Simulation summary

MgAl4 (P-1) by PBE+D2 => calculated band-gap energy 0.00 eV
InBi, slab cut parallel to the (100) plane, about 12 Å thick, with Sb for the outermost Bi by DFT (LDA) => calculated band-gap energy 0.00 eV
(1 1 0)-oriented rock-salt LiCl surface (Fm-3m), 7.2 Å film by DFT-PBE => calculated band-gap energy 5.13 eV; vs observed: bulk LiCl (rock-salt, Fm-3m): band gap 9.5 eV (approximate)
Bi2Te3 (R-3m), 2D sheet, 1 layer by PBE0@PBE => calculated band-gap energy 2.16 eV; vs observed: Bi2Te3 (rhombohedral tetradymite, R-3m): band gap 0.14 eV (film, 10 layers, 300 K, ARPES)